DFT results

- lithium antimonide in Fm-3m: SCAN average volume per atom 17.5 Å3/atom [measured: volume = 17.64 Å³/atom (diffraction)]
- hcp Ag in P63/mmc: GGA-PBEsol average volume per atom 16.7 Å3/atom [measured: volume = 17.81 Å³/atom (diffraction)]
- zinc germanium nitride in R-3m: PBEsol+D3 average volume per atom 9.3 Å3/atom [measured: ZnGeN2 (Pna21): volume = 11.40 Å³/atom (diffraction)]
- ScP2 in P6/mmm: PET-OMAD-S (machine-learned potential) average volume per atom 16.0 Å3/atom
- SrGaGeH in P3m1, (0001) plane strained biaxially by +1%: GGA-PBEsol average volume per atom 18.8 Å3/atom
- hexagonal Li3P in P63/mmc, -1% biaxial strain in the (11-20) plane: GGA-PBEsol (remark: doubtful) average volume per atom 14.1 Å3/atom [measured: unstrained Li3P (P63/mmc): volume = 14.63 Å³/atom (167 K, diffraction)]
- K2HgO2 in I4/mmm: PET-MAD-S 1.6+D3(BJ) (machine-learned potential) average volume per atom 20.8 Å3/atom [measured: volume = 21.47 Å³/atom (diffraction)]
- hexagonal Na3Sb in P63/mmc: PBE+D3(BJ) average volume per atom 27.8 Å3/atom [measured: volume = 29.48 Å³/atom (diffraction)]
- rhombohedral lanthanum aluminate in R-3c: SCAN average volume per atom 10.8 Å3/atom [measured: volume = 10.85 Å³/atom (diffraction)]
- 2H-SiC in P63mc, +1% biaxial strain in the (10-10) plane: GFN1-xTB (tight binding) average volume per atom 11.5 Å3/atom [measured: unstrained SiC (P63mc): volume = 10.34 Å³/atom (diffraction)]
- CsCl-type ruthenium aluminide: vdW-DF-cx average volume per atom 13.3 Å3/atom [measured: volume = 13.39 Å³/atom (diffraction)]
- rocksalt scandium monoselenide in Fm-3m, +0.75% uniaxial deformation along [110]: GGA-PBEsol average volume per atom 19.7 Å3/atom [measured: unstrained ScSe (Fm-3m): volume = 20.09 Å³/atom (diffraction)]
- ordered CdTe0.75Se0.25 in P-43m: GGA-PBE average volume per atom 34.7 Å3/atom
- α-titanium in P63/mmc, under 5 GPa pressure: GGA-PBEsol average volume per atom 16.0 Å3/atom [measured: Ti (P63/mmc) at ambient pressure: volume = 17.66 Å³/atom (diffraction)]
- calcite CaCO3 in R-3c: PET-OMAD-S (machine-learned potential) average volume per atom 12.1 Å3/atom [measured: volume = 12.23 Å³/atom (298 K, diffraction)]
- CuAl5 in P4/mmm: r²SCAN average volume per atom 15.0 Å3/atom
- AlB2-type titanium diboride in P6/mmm, (0001) plane strained biaxially by -1%: GGA-PBE average volume per atom 8.4 Å3/atom [measured: unstrained TiB2 (P6/mmm): volume = 8.59 Å³/atom (diffraction)]
- half-Heusler ScPdSb in F-43m: PBEsol+SOC average volume per atom 20.8 Å3/atom
- B1 zirconium carbide: DFT-LDA average volume per atom 12.4 Å3/atom [measured: volume = 12.98 Å³/atom (298 K, diffraction)]
- CuAu-ordered GaAlAs2 in P-4m2, +1.6% uniaxial strain along [001]: GGA-PBEsol average volume per atom 22.9 Å3/atom
- sodium hexafluorophosphate in Fm-3m: GGA-PBEsol average volume per atom 15.1 Å3/atom [measured: volume = 13.79 Å³/atom (diffraction)]
- C54 titanium disilicide: MACE-MPA-0 (machine-learned potential) average volume per atom 14.0 Å3/atom [measured: volume = 14.14 Å³/atom (diffraction)]
- zincblende aluminum phosphide, (110) plane strained biaxially by +0.8%: GFN1-xTB (tight binding) average volume per atom 21.7 Å3/atom
- akimotoite (magnesium metasilicate), under 12 GPa pressure: GGA-PBE average volume per atom 8.6 Å3/atom [measured: MgSiO3 (R-3) at ambient pressure: volume = 8.75 Å³/atom (diffraction)]
- NaCl-type potassium iodide: GGA-PBE average volume per atom 46.2 Å3/atom [measured: volume = 43.78 Å³/atom (diffraction)]
- CoCuAl2 in Fm-3m: PET-OMat-S (machine-learned potential) average volume per atom 12.4 Å3/atom
- TaZn2 in Fd-3m: GGA-PBEsol average volume per atom 14.3 Å3/atom
- palladium ditelluride in P-3m1, (0001) plane strained biaxially by -1.2%: GGA-PBEsol average volume per atom 23.7 Å3/atom [measured: unstrained PdTe2 (P-3m1): volume = 23.90 Å³/atom (113 K, diffraction)]
- WSiC2 in P3m1: GGA-PBEsol average volume per atom 11.5 Å3/atom
- MgZnSSe in P3m1, at 6 GPa: MS2 average volume per atom 20.9 Å3/atom
- Zn2STe in R3m: PET-MAD-S 1.6 (machine-learned potential) average volume per atom 23.9 Å3/atom
- purple plague (AuAl2) in Fm-3m, (001) plane strained biaxially by -1%: GGA-PBEsol average volume per atom 17.9 Å3/atom [measured: unstrained AuAl2 (Fm-3m): volume = 18.00 Å³/atom (diffraction)]